Calculations on D022 TiAl3 in I4/mmm with DFT (PBE) yield a density of states within about 0.2 eV of the Fermi level of 0.441 states/eV per atom and a mean Fermi velocity of 4.587 10⁵ m/s.

Calculations on LiAuBr$_{2}$ in R$\bar{3}$m with r2SCAN meta-GGA yield a volume of 22.7 Å³/atom.

Calculations on β-Bi$_{2}$Pd (ε$_{biax}$ = -2.4% in the (001) plane) with PBE+D3(BJ) yield a strain normal to the (001) plane of 3.099 %.

With vdW-DF-cx, we obtain for TiWSi$_{4}$ in Amm2 a density of states within about 0.2 eV of the Fermi level of 0.546 states/eV per atom.

With r2SCAN+D3(BJ), we obtain for ordered Nb$_{0.5}$Ta$_{0.5}$MoS$_{4}$ in P$\bar{6}$m2 (external pressure of 4 GPa) (remark: doubtful) a density of states within about 0.4 eV of the Fermi level of 0.331 states/eV per atom.

Calculations on MnZnSi$_{2}$O$_{6}$ in C2/c with PBE+U yield a largest spin moment on one atom of 4.650 μB.

With r2SCAN meta-GGA, we obtain for Ge2CO6 in C222 (remark: doubtful) a hole mass (harmonic mean over directions) of 3.378 m_e.

As measured, SiC (P63mc) has a volume of 10.36 Å³/atom (6-layer polytype, diffraction). With DFT (PBEsol), we obtain for moissanite-6H (SiC) (starting from P63mc structure 1) a volume of 10.3 Å³/atom.

With r2SCAN meta-GGA, we obtain for BaCaRu2O6 in P4/mmm (at 10 GPa) a volume of 11.8 Å³/atom.

Calculations on K$_{2}$SiBrI$_{5}$ in I4mm with B3LYP yield a calculated band gap of 1.23 eV.

Calculations on AlSb$_{2}$PTe$_{5}$ in P3m1 with DFT-LDA (remark: doubtful) yield a density of states within about 0.2 eV of the Fermi level of 0.237 states/eV per atom.

With WC, we obtain for Fe$_{2}$Co$_{2}$N in P4/mmm a density of states within about 0.2 eV of the Fermi level of 0.930 states/eV per atom, a spin polarisation near the Fermi level of -41.07 % and a largest spin moment on one atom of 2.281 μB.

Calculations on Co2AlCu in P-6m2 with EAM (force field) yield a shear modulus (Hill average) of 41.80 GPa, a Young's modulus (Hill average) of 111.7 GPa, an elastic constant C11 of 162.2 GPa, an elastic constant C12 of 96.28 GPa, an elastic constant C13 of 72.53 GPa and an elastic constant C33 of 216.5 GPa.

Calculations on double perovskite Rb$_{2}$AgSbCl$_{6}$ (ε$_{biax}$ = -2.4% in the (111) plane) with r2SCAN meta-GGA yield a volume of 29.3 Å³/atom.

Calculations on a sheet of AlSb with LDA+SOC yield a calculated band gap of 0.00 eV.

Calculations on Zr$_{3}$Mg in Pm$\bar{3}$m with PBEsol+SOC yield a density of states within about 0.2 eV of the Fermi level of 1.103 states/eV per atom and a mean Fermi velocity of 2.205 10⁵ m/s.